crystal, symmetry, case, method, result, expt.
C₈O₄S₂, Pnnm, -, r²SCAN+D3(BJ), density 1.884 g/cm³; mean distance to the nearest neighbour 1.324 Å; lattice constant c 11.17 Å; mean distance from the S site to its 2 nearest neighbours 1.724 Å, -
μ-Nb6Co7, R-3m, -, r²SCAN, magnetic moment 0.8 μB per atom, -
Nb₅WCo₄, P4/mmm, +0.75% [001] uniaxial strain, GGA-PBEsol, volume 14 Å³ per atom, -
YCo₂As₂, I4/mmm, -, GGA-PBEsol, density of states within about 0.2 eV of the Fermi level 0.475 states/eV per atom; spin polarisation near the Fermi level -10.54 %; largest spin moment on one atom 0.700 μB; magnetocrystalline anisotropy (positive for an easy axis) 0.080 meV/atom; magnetocrystalline anisotropy per volume (positive for an easy axis) 0.841 MJ/m³; orbital moment of the most magnetic element 0.044 μB, -
Zr₃NbAl₂C₂, P3̄m1, ordered P3̄m1 structure with 0% unlike-atom pairs, GGA-PBEsol, volume 16 Å³ per atom, -
Nb₁₀Pb₇, P3̄1m, -1.6% isotropic strain within the (0001) plane, HISS, volume 20 Å³ per atom, -
TiMoSe₄, Cm, -, r²SCAN+D3(BJ), computed band gap 0.0 eV, -
lonsdaleite Si, -, +1.5% shear deformation between [112̄0] and [0001], sX-LDA, computed band gap 0.6 eV, "unstrained Si (4-layer polytype, P63/mmc): band gap 1.2 eV (optical transmission)"